Computed values

Cd2MgTe3 (space group Cm, No. 8), on the lattice of MgZn2Te3 | HSE | theoretical VBM–CBM gap: 2.67 eV
AlCo5 (space group P4/mmm, No. 123), on the lattice of Pt5Al | HISS | theoretical VBM–CBM gap: 0.00 eV
MgCu2Cl4 (space group Aem2, No. 39) | BEEF-vdW (remark: doubtful: this method may have relaxed the cell to another structure than the given one) | theoretical VBM–CBM gap: 1.40 eV
ScO2 (space group C2/m, No. 12), +2.4% biaxial strain in the (001) plane, other dimensions held | HSE12 | theoretical VBM–CBM gap: 5.70 eV
PbCuLa (space group P63mc, No. 186), +1.5% biaxial strain in the (10-10) plane, other dimensions held | GGA-PBEsol | theoretical VBM–CBM gap: 0.00 eV
Pt2SnZrSe8 (space group P1, No. 1) | HSE | theoretical VBM–CBM gap: 1.09 eV
montroydite (HgO) (space group Pnma), +0.75% uniaxial strain along [100] | PBEsol+D3(BJ) (remark: doubtful: it relaxed to a cell whose proportions differ from the given one's by over 8%) | theoretical VBM–CBM gap: 0.20 eV; vs experiment: unstrained HgO (montroydite, Pnma): band gap 1.9 eV
Ta3N5 (space group Cmcm, No. 63), +1.5% uniaxial strain along [001] | HSE | theoretical VBM–CBM gap: 2.18 eV
Zn2Cd3MgS6 (space group P3m1, No. 156) | HSE | theoretical VBM–CBM gap: 2.51 eV
BeCd6Se7 (space group R3) | GW (G0W0 from r2SCAN) | theoretical VBM–CBM gap: 1.87 eV
CrAgP2S6 (space group P2/c, No. 13) | HSE12s (remark: not the ground state) | theoretical VBM–CBM gap: 2.27 eV; vs experiment: optical gap 1.32 eV (300 K, absorption onset from transmission and reflection)
Hf2GaRbO6 (space group P4/mmm, No. 123), +1.5% biaxial strain in the (110) plane | r²SCAN | theoretical VBM–CBM gap: 2.09 eV
In4AlN3As2 (space group Cm), on the lattice of In4AlN3P2 | HISS | theoretical VBM–CBM gap: 0.00 eV
ZnSnSe2 (space group P3m1, No. 156), at 6 GPa | HSE06+D3(BJ) | theoretical VBM–CBM gap: 0.28 eV
C10H8Cl2CuI2N2 (space group P-1, No. 2), +0.5% uniaxial strain along [100] | optB88-vdW | theoretical VBM–CBM gap: 0.42 eV
InAuMg2S4 (space group Amm2, No. 38) | HSE | theoretical VBM–CBM gap: 0.52 eV
C16H4I4N4 (space group P-1, No. 2), at 1.5 GPa | HSE06+D3(BJ) | theoretical VBM–CBM gap: 1.78 eV
SrSn2Se3 (space group Immm), -2.4% uniaxial strain along [010] | HSE03 | theoretical VBM–CBM gap: 0.80 eV
WCo3Si4 (space group R3) | HISS | theoretical VBM–CBM gap: 0.00 eV
Cd5S2Se2Te (space group P1, No. 1) | HSEsol | theoretical VBM–CBM gap: 0.32 eV
NiAs-type NbS, -3% uniaxial strain along [1-100] | GW (G0W0 from PBEsol) | theoretical VBM–CBM gap: 0.00 eV
Cs4AuH3 (space group Fmmm), Fmmm order | GGA-PBEsol | theoretical VBM–CBM gap: 1.40 eV
Sc2Se2Te (space group Immm), +0.5% biaxial strain in the (001) plane | HSE | theoretical VBM–CBM gap: 1.50 eV
NiCuGaAl (space group F-43m) | GGA-PBEsol | theoretical VBM–CBM gap: 0.00 eV
beta-KrF2, at 1 GPa | r2SCAN+D3(BJ) | theoretical VBM–CBM gap: 3.07 eV
V4N (space group Pm-3m, No. 221), on the lattice of Mn4N | HSE | theoretical VBM–CBM gap: 0.00 eV
In3GaSb4 (space group I212121) | r²SCAN (remark: doubtful: the gap is so narrow that the bands may be crossed or inverted) | theoretical VBM–CBM gap: 0.06 eV
Hf3Br2Cl4 (space group P3m1, No. 156), -2.25% biaxial strain in the (0001) plane, other dimensions held | HSE06+D3 | theoretical VBM–CBM gap: 0.97 eV
C10H16N4O4 (space group P21/c) | DSH | theoretical VBM–CBM gap: 7.11 eV
CsSbTe2 (space group R3m, No. 160) | DD-RSH-CAM | theoretical VBM–CBM gap: 1.08 eV
LaCoPtSi2 (space group P4/nmm), no spin | HSE | theoretical VBM–CBM gap: 0.00 eV
RaAs2O6 (space group P-31m, No. 162), +2.4% uniaxial strain along [1-100] | B1WC | theoretical VBM–CBM gap: 4.80 eV